With DFT-r2SCAN, we obtain for Sn3Ge5 (Pm) (+1% biaxial strain in the (001) plane) a lattice constant a of 7.462 Å, a lattice constant b of 4.296 Å, a lattice constant c of 7.401 Å, a density of 5.348 g/cm³, a mean distance to the nearest neighbour of 2.573 Å and a shortest distance from Sn to its first shell of neighbours of 2.605 Å. Calculations on theta-alumina (+1.12% [001]/[010] shear strain) with DFT-PBE (remark: without LO-TO splitting) yield a highest zone-center phonon frequency of 803 cm-1. In the lab, unstrained Al2O3 (corundum, R-3c) shows a highest zone-centre phonon of 751 cm⁻¹ (ceramic, Raman backscattering). With DFT-PBEsol, we obtain for NaCl-type scandium monosulfide (+1.5% biaxial (110) strain at constant perpendicular cell length) (remark: without LO-TO splitting) a highest zone-center phonon frequency of 311 cm-1. Calculations on CaMn₂Si₄O₁₂ (C2, No. 5) with DFT-PBEsol yield a net magnetic moment of 0.42 μB/atom. Calculations on NiFe2 (Fm-3m) with DFT-PBEsol (remark: without LO-TO splitting) yield a highest zone-center phonon frequency of 274 cm-1. With GFN1-xTB (tight binding), we obtain for In₃PAs₂ (P3m1, No. 156) (-2% strain applied along the [0001] axis) a volume of 27.3 Å³/atom. With PW91, we obtain for a freestanding sheet of ordered W₀.₅Mo₀.₅Te₂ a calculated smallest direct gap of 1.176 eV. Calculations on Co2Ni2CuPd (P3m1) (-2% uniaxial strain along [0001]) with MACE-MPA-0 (machine-learned potential) yield an energy relative to the unstrained cell of 4.543 meV/atom and a uniaxial stress, positive in tension of -6.082 GPa.